With LDA, we obtain for TaW4 [R-3m] a calculated E_gap of 0.00 eV. With PBEsol, we obtain for SiZr2NbO8 [P-4m2] a N(E) within ~0.4 eV of E_F of 0.217 states/eV per atom. Calculations on AlN [Fm-3m] with PBEsol yield a mean atomic volume of 8.3 A^3/atom. When AlN (P63mc) is measured, the volume is 10.43 Å³/atom (diffraction). With PBEsol, we obtain for Ru2Co2Zn2SiGe [P-4m2] a mean atomic volume of 12.0 A^3/atom. With rSCAN, we obtain for Ga2CuLa [Cmmm] (9 GPa) a N(E) within ~0.2 eV of E_F of 0.667 states/eV per atom. Calculations on GaInS2Te [Imm2] with r2SCAN yield a calculated lowest direct bandgap of 2.220 eV. With PBE+D4, we obtain for gamma-silicon nitride [Fd-3m] (remark: doubtful) a hole eff. mass (directional harmonic avg.) of 0.774 mₑ. With LDA, we obtain for Ga7P6As [Imm2] (under uniaxial strain of -2% in the [100] direction) a calculated E_gap of 1.11 eV. With HSE06@PBE, we obtain for alpha-quartz GeO2 [P3221] (+1% biaxial strain in the (0001) plane) a calculated lowest direct bandgap of 5.343 eV. When unstrained GeO2 (hexagonal, quartz type, P3121) is measured, the band gap is 6.6 eV. With GFN1-xTB (tight binding), we obtain for SiGe [F-43m] (lattice parameters set to SiSn values) (remark: without LO-TO splitting) a highest-frequency Γ mode without LO–TO splitting of 233 cm^-1. Experiment gives Si0.5Ge0.5 (diamond-type random alloy, Fd-3m) a highest zone-centre phonon of 490 cm⁻¹ (film, 300 K, Raman scattering). Calculations on Be2TeS [P-4m2] with AM05 yield an electron effective mass m* of 0.28 mₑ. With PBE+D3(BJ), we obtain for Fe4SeTe3 [P4mm] a cell length a of 3.576 Å, a c lattice constant of 12.26 Å, a crystal density of 7.255 g/cm^3 and an average distance from each atom to its closest neighbor of 2.492 Å. Calculations on CuGe2Zn3O6 [P4mm] (lattice parameters set to CuGe2Sn3O6 values) with rSCAN (remark: doubtful) yield a N(E) within ~0.4 eV of E_F of 0.136 states/eV per atom. With PET-OMat-S (machine-learned potential), we obtain for Al7Cu3Ni2Ru2 [P4mm] a lowest optical phonon frequency at Γ (imaginary shown as negative) of 60.03 cm^-1. With PET-OMAD-S+D3(BJ) (machine-learned potential), we obtain for PbGeSi2O8 [Pm] (remark: without LO-TO splitting) a highest-frequency Γ mode without LO–TO splitting of 880 cm^-1. Calculations on NbKNCl [P-6m2] with PBEsol yield a crystal density of 4.630 g/cm^3, an average distance from each atom to its closest neighbor of 2.451 Å, a cell length a of 3.129 Å, a c lattice constant of 15.35 Å and an average distance from the K site to its 3 nearest neighbors of 2.641 Å. With r2SCAN, we obtain for epsilon-Fe2N-type ditungsten carbide (+3% (0001) biaxial strain, out-of-plane dimension fixed) an average distance from each atom to its closest neighbor of 2.146 Å, a shortest W–neighbor distance in the first coordination shell of 2.142 Å and a distance from W to its farthest first-shell neighbor of 2.161 Å. Calculations on SnCO4 [I-4] with PBE yield a compression modulus of 39 GPa. Calculations on MoCu5 [R-3c] (+1.5% biaxial strain in the (0001) plane) with PET-MAD-S 1.6 (machine-learned potential) yield a mean atomic volume of 12.6 A^3/atom. Calculations on W3NbSe8 [Pmm2] (+3.6% uniaxial deformation along [100], cell otherwise fixed) with PBE+D3(BJ) yield a calculated E_gap of 0.00 eV. With PBEsol, we obtain for calcite (calcium carbonate) (shear strain of +2.25% between the [1-100] and [0001] directions) (remark: doubtful) an electron effective mass m* of 1.73 mₑ. Calculations on SnHfSSe3 [P3m1] (-1.5% (0001) biaxial strain) with HSE06@PBE yield a calculated E_gap of 1.03 eV. With PBEsol, we obtain for Cd4SSe3 [Cm] (under uniaxial strain of +1% in the [010] direction) a cell length a of 15.65 Å, a cell length b of 4.294 Å, a c lattice constant of 7.324 Å, a crystal density of 5.484 g/cm^3, an average distance from each atom to its closest neighbor of 2.578 Å and a shortest Cd–neighbor distance in the first coordination shell of 2.536 Å. With AM05, we obtain for LiNbO3 (lithium niobate) [Pm-3m] a ΔE_f of -2.39 eV atom⁻¹. In the lab, LiNbO3 (R3c) shows a formation enthalpy of -1338 kJ/mol.